## InSc$_{2}$Al$_{4}$N$_{7}$ (space group R3m), -1% (0001) biaxial strain
DFT-HSE06 results
calculated smallest valence-to-conduction band gap at the same k-point: 2.646 eV

## La$_{2}$FeO$_{4}$ (space group I4/mmm)
rMS-RPBEl results
D(E) averaged from about 0.2 eV below to about 0.2 eV above E$_{F}$: 0.267 states/eV per atom
spin polarization near the Fermi level: -54.00 %
maximum site-projected spin moment: 3.051 Bohr magnetons

## Ba$_{2}$ZrSnO$_{6}$ (space group P4/mmm)
DFT-PBEsol results
calculated smallest valence-to-conduction band gap at the same k-point: 3.605 eV
expt.: BaZr0.5Sn0.5O3 (alloy, Pm-3m): band gap = 4.2 eV (UV-vis diffuse reflectance at room temperature)

## La6TiNbBi10 (space group P-31m), +1% biaxial strain in the (0001) plane
DFT-PBEsol results
D(E) averaged from about 0.4 eV below to about 0.4 eV above E$_{F}$: 0.588 states/eV per atom
mean in-plane normal stress in the tension-positive convention: 0.944 GPa

## double perovskite Sr2AlTaO6 (space group Fm-3m), +1% biaxial strain in the (110) plane
r2SCAN0 results
strong-absorption onset (α = 10 μm⁻¹): 6.846 eV
reflectivity R(λ = 589 nm): 9.975 %
589 nm refractive index: 1.923
extinction coefficient κ (λ = 589 nm): 0.000
193 nm refractive index: 2.427
extinction coefficient κ (λ = 193 nm): 0.021

## MnCoGe (space group I4mm)
DFT (LDA) results
mean atomic volume: 11.2 Å^3/atom

## Mn$_{2}$Rh$_{3}$Ge (space group P6$_{3}$/mmc), lattice fixed to that of Mn$_{2}$Co$_{3}$Ge
DFT-r2SCAN results
average distance from each atom to its closest neighbor: 2.495 Å
mean distance d$_{avg}$ of the 12 nearest atoms from the Rh site: 2.591 Å

## Au4Si (space group I-42m)
PET-OMat-S (machine-learned potential) results
mean atomic volume: 18.5 Å^3/atom

## Mo2S2SeTe, sheet, +2.4% biaxial strain in its plane
DFT-r2SCAN results
average electron effective mass: 0.45 m_0

## PtAl (space group R$\bar{3}$m), lattice fixed to that of PtCu
DFT-PBEsol results
D(E) averaged from about 0.2 eV below to about 0.2 eV above E$_{F}$: 0.356 states/eV per atom
mean Fermi velocity ⟨v$_{F}$⟩: 7.484 10⁵ m/s
Hill-averaged shear modulus G$_{H}$: 104.2 GPa
Hill-averaged Young's modulus: 279.2 GPa
C11: 513.6 GPa
C12: 253.3 GPa

## GaAlSTeSe (space group P1), -1.5% (100) biaxial strain
rSCAN results
mean atomic volume: 26.1 Å^3/atom

## CaCu$_{6}$As$_{2}$ (space group P4/mmm)
SevenNet-0 (machine-learned potential) results
C11: 113.4 GPa
C12: 17.08 GPa
C13: 61.77 GPa
C33: 78.45 GPa
C44: -3.31 GPa